DFT results

spinel CdFe2O4 in Fd-3m by r²SCAN+D4 → spin moment of Fe 3.90 μB
SrFe12O19 in P63/mmc by r²SCAN0 → spin moment of Fe 4.08 μB, spin moment of O 0.38 μB
theta-Fe4Al13 by revPBE → spin moment of Fe 0.00 μB
orthoferrite SmFeO3 by rVV10 (remark: 4f moments left out) → spin moment of Fe 3.50 μB; vs experiment: ordered moment = 3.692 μB (single crystal, for Fe, single-crystal neutron diffraction at 300 K)
Fe2MnSi in Fm-3m by AM05 → spin moment of Fe 0.47 μB, spin moment of Mn 2.40 μB; vs experiment: ordered moment = 2.3 μB (L2_1 full Heusler, for Mn, neutron diffraction)
mullite-type Bi2Fe4O9 by BEEF-vdW → spin moment of Fe 3.65 μB, spin moment of O 0.19 μB; vs experiment: ordered moment = 3.52 μB (single crystal, for Fe, 15 K, single-crystal neutron diffraction)
RbFeMo2O8 in P-3m1 by B3LYP → spin moment of Fe 4.04 μB; vs experiment: RbFeMo2O8 (P-3): ordered moment = 3.9 μB (for Fe, 2 K, neutron diffraction)
ε-FeSi in P2_13 by BLYP → spin moment of Fe 0.00 μB
KFeO2 in Pbca by rev-vdW-DF2 → spin moment of Fe 3.16 μB; vs experiment: ordered moment = 3.91 μB (for Fe, neutron powder diffraction)
Fe2Ge3 in P-4c2 by r2SCAN → spin moment of Fe 1.87 μB
PrFe4P12 in Im-3 by BEEF-vdW (remark: 4f moments left out) → spin moment of Fe 0.00 μB
DyFeO3 in Pnma by HSE06+D3 (remark: 4f moments left out) → spin moment of Fe 3.96 μB
α-Fe2O3 in R-3c by PBEsol → spin moment of Fe 3.13 μB; vs experiment: ordered moment = 4.9 μB (α, for Fe, 4.2 K)
FeAl in Pm-3m by PBE → spin moment of Fe 0.73 μB; vs experiment: ordered moment = 0 μB (for Fe)
La4FeSb2S10 in Pbcm by r²SCANh → spin moment of Fe 3.31 μB
ErFeO3 in Pnma by PBE+U (remark: 4f moments left out) → spin moment of Fe 3.83 μB; vs experiment: ordered moment = 4.62 μB (orthorhombic perovskite, powder, for Fe, neutron diffraction)